Computed values

Fe (space group Fm-3m) by PET-OMAD-S (machine-learned potential) -> atomic volume 9.9 A^3/atom; vs experiment: Fe (Im-3m): volume 11.64 Å³/atom (10 K, diffraction)
CrPtS4 (space group P2/m) by r2SCAN -> net magnetic moment μ 0.43 μB per atom
TiFeLa₂S₆ (space group Fm3̄m), at p = 6 GPa by PET-OMAD-S (machine-learned potential) -> atomic volume 17.8 A^3/atom
WTe₂, isolated sheet by Stillinger-Weber (force field) -> average two-dimensional elastic modulus E2D 83.68 N/m
Ni₂PdAu (space group I4̄m2) by EAM (force field) -> wavenumber of the lowest-lying optical phonon at the Brillouin zone centre (negative if imaginary) 125.9 cm^-1
PdRuGe (space group P4/nmm) by WC (remark: doubtful) -> net magnetic moment μ 0.00 μB per atom
ScBN₂ (space group R3̄m) by rev-vdW-DF2 (remark: doubtful: it includes the strain energy of another functional's geometry) -> E_f -0.47 eV per atom
GeSiO₄ (space group P6̄m2) by PBE -> a 5.463 Å, cell parameter along the c axis 8.919 Å, mass density 2.373 g cm⁻³, mean nearest-neighbour distance 1.644 Å